First-principles data

[r²SCAN+rVV10] Ba2NiGa (space group R3m): net magnetic moment μ = 0.00 Bohr magnetons per atom
[r2SCAN] chalcopyrite ZnSiAs2 (space group I-42d): r2SCAN phonon thermal conductivity in the a direction at 300 K from Boltzmann transport theory = 22.56 W/mK, lattice thermal conductivity along the b axis at 300 K (BTE, r2SCAN) = 22.56 W/mK, κL,c(300 K) from DFT (r2SCAN) + phonon BTE = 20.90 W/mK, phonon mean free path at which the normalized cumulative κL reaches 0.5 (BTE with r2SCAN, T = 300 K) = 255.8 nm, average LTC at 300 K excluding isotope scattering, from r2SCAN Boltzmann transport calculations = 22.89 W/mK, 4-phonon to total scattering rate ratio for heat-carrying modes (phonon BTE, r2SCAN, 300 K) = 9.5 %; vs experiment: thermal conductivity 14 W/(m K) (298 K), thermal conductivity 14 W/(m K) (300 K)
[r2SCAN] (211) C15 Fe₂Zr surface (space group Fd3̄m): work function φ = 3.78 eV
[r²SCAN+rVV10] CdDyKTe₃ (space group Cmcm): highest principal lattice thermal conductivity (LTC) at 300 K from an r2SCAN phonon BTE calculation = 1.49 W/mK
[r2SCAN] Ir₃Hf (space group Pm3̄m): density = 20.52 g/cm^3, E_hull (compound itself excluded from the hull) = -132 meV per atom, atomisation energy per atom = 7.80 eV per atom, total DOS at the Fermi energy = 0.65 per eV per atom
[r2SCAN] ScHfN2 (space group R-3m): majority-minus-minority spin polarisation of the current = 0.00 %, minimum plasma frequency over all directions = 6.54 eV, largest plasma energy ħω_p along any direction = 6.81 eV, bulk resistivity times mean free path, ρ0λ = 10.8 10⁻¹⁶ Ω m², ρλ along the best axis = 10.2 10⁻¹⁶ Ω m², worst-axis ρλ product = 11.2 10⁻¹⁶ Ω m²
[r²SCAN, without spin-orbit coupling, over all directions] stronadelphite (Sr₅P₃O₁₂F): conduction-band effective mass = 0.50 mₑ
[r²SCAN+rVV10] (210) K₃SbSe₃ surface (space group P2₁3): surface formation energy = 0.34 J m⁻²
[B3LYP] chalcopyrite AlAgTe₂: net magnetic moment μ = 0.00 Bohr magnetons per atom
[r2SCAN] Al₂InP₃ (space group Cc): r2SCAN phonon thermal conductivity in the a direction at 300 K from Boltzmann transport theory = 25.40 W/mK, lattice thermal conductivity along the b axis at 300 K (BTE, r2SCAN) = 21.69 W/mK, κL,c(300 K) from DFT (r2SCAN) + phonon BTE = 26.18 W/mK, phonon mean free path at which the normalized cumulative κL reaches 0.5 (BTE with r2SCAN, T = 300 K) = 541.6 nm, average LTC at 300 K excluding isotope scattering, from r2SCAN Boltzmann transport calculations = 24.44 W/mK, 4-phonon to total scattering rate ratio for heat-carrying modes (phonon BTE, r2SCAN, 300 K) = 5.7 %
[r2SCAN] PbBrCl (space group Pnma): optical dielectric constant calculated with r2SCAN = 5.43
[r²SCAN+rVV10] Ga₂BaSb₂O₇ (space group C2): calculated band gap = 3.45 eV